First-principles data

## Ti6BAs2 (P-62m)
r²SCAN+rVV10 results
ΔEf: -0.92 eV atom⁻¹

## orthorhombic Ni5Ti (Cmmm, #65), uniaxial [001] strain of -2%
SOGGA results
atomic volume: 10.8 Å³/atom

## orthorhombic AgHS (Aem2, #39), +1.5% biaxial strain parallel to (100)
HSE06+D3 results
cell length a: 4.605 Å
b lattice parameter: 7.686 Å
cell length c: 6.515 Å
ρ_calc: 4.059 g/cm^3
nearest-neighbor distance averaged over all atoms: 1.689 Å
distance from silver to the closest atom in its first coordination shell: 2.371 Å

## cubic Ag3NaSiSe4 (P-43m, #215)
SCAN results
remark: doubtful
effective mass of electrons: 0.47 m₀

## tetragonal PdNiO2 (I4_122, #98)
r2SCAN results
atomic volume: 11.1 Å³/atom

## rhombohedral ZrBi2CaO6 (R-3, #148)
r2SCAN results
calculated VBM–CBM gap: 3.07 eV

## LaZrCo2Pb2 (P-3m1)
MACE-MPA-0 (machine-learned potential) results
min. optical phonon freq. at Γ (imag. as negative): 79.72 cm⁻¹

## tetragonal In3AgP2Se2 (P-4m2, #115)
PBEsol results
atomic volume: 26.4 Å³/atom

## trigonal Cu2Mg2Sr3As4 (P-3m1, #164)
LAK results
remark: doubtful: it includes the strain energy of another functional's geometry
ΔEf: -0.95 eV atom⁻¹

## SrSnO3 (C2/m)
PET-MAD-S 1.6 (machine-learned potential) results
atomic volume: 15.0 Å³/atom
lab value: SrSnO3 (Pnma): volume 13.13 Å³/atom (diffraction)

## trigonal CaBa2Te3 (P-3m1, #164)
SCAN+rVV10 results
atomic volume: 39.4 Å³/atom

## tetragonal WZn2MgP4 (I-42m, #121)
PBEsol results
min. optical phonon freq. at Γ (imag. as negative): 65.13 cm⁻¹